Computed values

As measured, GaSe (trilayer, P-6m2) has a band gap of 2.3 eV (few layers, film, 3 layers, scanning tunnelling spectroscopy). We ran LDA on a nanosheet of GaSe (P$\bar{6}$m2) (3-layer) and found that its calculated bandgap energy is 1.07 eV.
We ran LDA on the PbCdSeTe(11$\bar{2}$0) surface (R3m) (8.7 Å thick film) and found that its calculated bandgap energy is 1.56 eV.